* bcc nickel: MS2 mean density of states in a window of roughly ±0.2 eV centred on EF 0.828 states/eV per atom, mean carrier speed at the Fermi energy 5.147 10⁵ m/s, near-EF spin polarization -56.90 %, largest on-site spin moment 0.665 Bohr magnetons; vs experimental value: Ni (fcc, Fm-3m): ordered moment 0.6 μB (for Ni, 0 K, neutron diffraction)
* ordered Cd0.5Hg0.5S [Cm], +1% uniaxial strain parallel to [100]: HSE06@PBE calculated band gap 1.15 eV
* cadmium germanium arsenide (CdGeAs2) [Amm2], (001) in-plane biaxial strain of +1%: DFT-r2SCAN mean density of states in a window of roughly ±0.4 eV centred on EF 0.269 states/eV per atom
* SnPtS2Se2, sheet, in-plane uniaxial ε = +2%, ⊥ shortest lattice translation, other dimensions kept constant: PBE0@PBE (remark: doubtful) electron affinity (EA) 4.05 eV
* NbWO4 [Pmn2_1]: r2SCAN+rVV10 (remark: doubtful: it includes the strain energy of another functional's geometry) E_form -2.43 eV atom⁻¹
* ordered Hf0.5Ti0.5I4 [P2], +1% uniaxial strain parallel to [100]: PBE+D3(BJ) lattice constant a 6.958 Å, b lattice parameter 8.205 Å, c-axis lattice parameter 7.067 Å, crystal density 5.391 g/cm³, nearest-neighbor distance averaged over all atoms 2.710 Å, minimum distance from Ti to its nearest neighbors 2.579 Å
* BaAl2B2O7 [R32], (0001) in-plane biaxial strain of -3%: DFT-PBEsol electron band mass 0.55 m_e
* B2 PdAl [Pm-3m], -1% biaxial strain in the (110) plane: MEAM (force field) (remark: without LO-TO splitting) maximum zone-center phonon frequency (no LO-TO splitting) 276 cm^-1
* PtPdSi2 [P2_1/m], (010) in-plane biaxial strain of -3%: DFT-PBEsol lowest optical-branch frequency at the BZ center (negative for an imaginary mode) 57.33 cm^-1
* HfZrN2 [P4/mmm], +0.8% biaxial strain in the (001) plane: DFT-PBEsol mean density of states in a window of roughly ±0.2 eV centred on EF 0.312 states/eV per atom, mean carrier speed at the Fermi energy 10.03 10⁵ m/s, strain energy per atom 2.644 meV atom⁻¹, ⟨σ∥⟩ (tension positive) 5.003 GPa
* Cd6Se5Te [Cm], (010) plane strained biaxially by +2.25%, remaining dimensions unchanged: DFT-r2SCAN ⟨σ∥⟩ (tension positive) 2.266 GPa
* La4Y2O9 [R3], (0001) plane strained biaxially by +1%, remaining dimensions unchanged: MACE-MPA-0 (machine-learned potential) strain energy per atom 3.001 meV atom⁻¹, ⟨σ∥⟩ (tension positive) 2.990 GPa
* NaPb2ReO6 [Fm-3m]: SevenNet-l3i5 (machine-learned potential) E_form -1.39 eV atom⁻¹
* ordered Si0.5Ge0.5 [Pmma], (100) in-plane biaxial strain of -1%: PET-OMAD-S (machine-learned potential) lowest optical-branch frequency at the BZ center (negative for an imaginary mode) 90.27 cm^-1
* TiTaC2 [Pmmn], +1.6% uniaxial strain parallel to [100]: MACE-MPA-0 (machine-learned potential) strain energy per atom 4.164 meV atom⁻¹, uniaxial tensile stress (negative in compression) 7.777 GPa
* germanium selenide (GeSe), sheet, ε_biax = -1.5% in plane: DFT-PBE lowest optical-branch frequency at the BZ center (negative for an imaginary mode) 71.25 cm^-1
* La2ScLuO6 [Pm]: DFT-PBE lattice constant a 6.162 Å, b lattice parameter 3.871 Å, c-axis lattice parameter 6.215 Å, crystal density 6.680 g/cm³, nearest-neighbor distance averaged over all atoms 2.197 Å, β (conventional cell) 95.26 deg
* KBiHf2S6 [P4/mmm]: DFT-r2SCAN directionally averaged hole effective mass (harmonic mean) 0.641 m_e
* ordered Sn0.5Si0.5O2 [P2_1]: DFT (LDA) calculated Eg^dir 2.508 eV
* Sr2ZrMnO6 [P4/mmm]: DFT-PBE (remark: not the ground state) volume 13.1 A^3/atom
* alpha-Sn [Fd-3m]: DFT (LDA) Poisson's ratio (Hill) 0.278, HV (empirical estimate) 3.614 GPa, longitudinal sound speed in the polycrystalline material 3.642 km/s, polycrystalline transverse sound velocity 2.020 km/s, Debye temperature (elastic) 207.6 K; vs experimental value: Debye temperature 210 K (gray); Sn (I41/amd): Poisson's ratio 0.36, Knoop hardness 6.8 kgf/mm² (10 g load, mechanically polished), longitudinal speed of sound 3380 m/s (293 K), transverse speed of sound 1.67 km/s (298 K)
* SnGeSi2O8 [P2/m]: DFT-PBEsol electron band mass 0.30 m_e
* Bi2FeAlO6 [Pmm2]: r2SCAN+rVV10 (remark: not the ground state) largest on-site spin moment 4.054 Bohr magnetons
* HfSi3C4 [P-4m2], keeping the TiSi3C4 lattice: DFT-PBEsol nearest-neighbor distance averaged over all atoms 1.897 Å, mean distance between the hafnium site and the 4 closest atoms 2.085 Å
* La2Sc2SnSi [I4mm]: DFT-r2SCAN (remark: doubtful: it includes the strain energy of another functional's geometry) E_form -0.70 eV atom⁻¹
* YGaN2 [P-4m2]: HSE06@PBE calculated band gap 1.57 eV
* In3AlAs2Bi2 [Cm]: PET-OMat-S (machine-learned potential) E_form -0.10 eV atom⁻¹
* SiGe5N8 [Pm]: DFT-r2SCAN volume 12.0 A^3/atom
* Ag5InAsO6 [P312], (0001) plane strained biaxially by +1.5%, remaining dimensions unchanged: DFT-PBEsol nearest-neighbor distance averaged over all atoms 2.068 Å, minimum distance from In to its nearest neighbors 2.205 Å, longest In–X distance (X = first-shell neighbor) 2.205 Å
* ordered Cd0.6Zn0.4Se [R3m], (11-20) in-plane biaxial strain of +0.5%: WC calculated Eg^dir 0.580 eV; vs experimental value: Cd0.6Zn0.4Se (alloy, hexagonal wurtzite, P63mc): band gap 2.2 eV (film, 300 K, optical transmission)
* ZrSeTe [P3m1]: vdW-DF-C09 (remark: doubtful: it includes the strain energy of another functional's geometry) E_form -1.17 eV atom⁻¹
* pentlandite nonacobalt octasulfide, (001) in-plane biaxial strain of +1.5%: DFT-PBE volume 14.1 A^3/atom; vs experimental value: unstrained Co9S8 (Fm-3m): volume 14.39 Å³/atom (diffraction)